Calculated properties

formula  space group  case  theory  remark  result  experiment
Cs2PdF6  Fm-3m  on the lattice of Rb2PdF6  PBEsol  -  lowest zone-centre optic mode frequency (negative when imaginary) 73.99 cm⁻¹  -
Al3As2Sb  Imm2  -  PBEsol  -  transverse elastic wave velocity in the polycrystal 3.000 km s⁻¹; Debye temperature from elastic wave velocities 340.3 K  -
RbCs5Cl6  P2/m  -  PET-MAD-S 1.6 (machine-learned potential)  -  lowest zone-centre optic mode frequency (negative when imaginary) 22.14 cm⁻¹  -
Bi2O2Se  I4/mmm  -  PBE  -  lowest zone-centre optic mode frequency (negative when imaginary) 22.76 cm⁻¹  -
Ga2B2N3As  Pmm2  at 8 GPa  rev-vdW-DF2  -  CBM effective mass 0.42 mₑ  -
TaLaO4  Pmn21  -  PBEsol  -  CBM effective mass 0.78 mₑ  -
GaB2N2P  P3m1  at 10 GPa  LDA  -  volume 9.1 Å^3/atom  -
HfSiO4  Imm2  -  TPSS  -  CBM effective mass 0.66 mₑ  -
Hf2PbBaO6  Pmm2  -  PBEsol  -  bulk modulus B_0 161 GPa  -
AuSbMo2O8  P2  -  LDA  -  calculated E_g 0.59 eV  -
CdMg2  Fm-3m  -  r2SCAN  -  formation energy 0.05 eV per atom  -
HfZr3O8  Pm  +2.4% biaxial strain in the (001) plane  PBEsol  -  m_h* (harmonic average over directions) 3.244 mₑ; strain energy 10.16 meV atom⁻¹; mean in-plane stress σ_∥ (positive = tensile) 5.774 GPa  -
MgZnO2  I-42d  +0.5% biaxial strain in the (100) plane  HSE06@PBE  -  calculated minimum direct energy gap 3.786 eV  MgZnO2 (alloy, P63mc): band gap 4.5 eV (film)
Ga4Ti5  P63/mcm  +3% uniaxial strain along [0001]  r2SCAN  -  volume 16.2 Å^3/atom  unstrained Ga4Ti5 (P63/mcm): volume 16.21 Å³/atom (diffraction)
Al2GaF9  P4/mmm  -  mBJ  -  m_h* (harmonic average over directions) 3.453 mₑ  -
SnZnO2  Pm  at 16 GPa  HSE06  -  calculated E_g 0.00 eV  -
Zn3Mg2O5  Imm2  -2% uniaxial strain along [100]  rigid-ion Morse (force field)  -  volume 11.8 Å^3/atom  -
Ru2HoGe2  I4/mmm  -  r2SCAN  -  density of states N(E) averaged over approximately E_F ± 0.2 eV 1.290 states/eV per atom; spin polarization ratio near the Fermi energy -62.45 %; highest spin moment of any atom 3.635 μ_B  ordered moment 6.6 μB (for Ho)
rock salt NbC  -  -  r2SCAN  -  volume 11.2 Å^3/atom  volume 11.16 Å³/atom (diffraction)
Mo2NbTi  Imm2  +2.4% biaxial strain in the (001) plane  WC  -  density of states N(E) averaged over approximately E_F ± 0.2 eV 0.944 states/eV per atom  -
Al4NPSb2  R3m  -  r2SCAN  -  cell length a 3.938 Å; lattice parameter c 39.28 Å; theoretical density 3.743 g/cm3; mean nearest-neighbour distance 2.301 Å; minimum first-shell distance around P 2.347 Å; longest P bond length in the first coordination shell 2.417 Å  -
NbTaY2O8  C2  -3% uniaxial strain along [010]  HSE06@PBE  -  calculated minimum direct energy gap 5.874 eV  -
VNbC  P3m1  -  PET-OMat-S (machine-learned potential)  -  Hill-averaged shear modulus G_H 75.40 GPa; VRH Young's modulus 201.7 GPa; C11 375.8 GPa; C12 122.6 GPa; C13 127.2 GPa; C33 358.8 GPa  -
Nb2HfPb3O9  Cmmm  +3% uniaxial strain along [010]  PBE  -  density of states N(E) averaged over approximately E_F ± 0.4 eV 0.317 states/eV per atom; strain energy 5.232 meV atom⁻¹; uniaxial stress (tension positive) 3.616 GPa  -
alpha-cristobalite SiO2  P41212  +1.2% uniaxial strain along [100]  PBE0@PBE  -  calculated minimum direct energy gap 8.139 eV  unstrained SiO2 (P42/mnm): optical gap 8.75 eV (single crystal, 290 K, optical absorption threshold)
Ge2Si  I-4m2  -  PBEsol  -  volume 21.9 Å^3/atom  -
Mn3GeC  Pm-3m  -  PBE  -  net spin moment 0.58 μB/atom  -
SnHfIn2Cu2O8  Imm2  -  WC  doubtful: it includes the strain energy of another functional's geometry  formation energy -1.55 eV per atom  -
MgB2  P6/mmm  on the lattice of AlB2  MACE-MPA-0 (machine-learned potential)  without LO-TO splitting  highest phonon wavenumber at q = 0 (without LO–TO splitting) 763 cm⁻¹  -
GaInN2  Cm  -1.5% uniaxial strain along [010]  GLLB-SC  -  m_h* (harmonic average over directions) 0.345 mₑ  -
BiGaCu6  P-6m2  -  PBE  -  volume 14.7 Å^3/atom  -
Ta2O5  Cmmm  -0.5% biaxial strain in the (100) plane  r²SCAN+rVV10  -  volume 13.7 Å^3/atom  unstrained Ta2O5 (Pmmm): volume 12.73 Å³/atom (diffraction)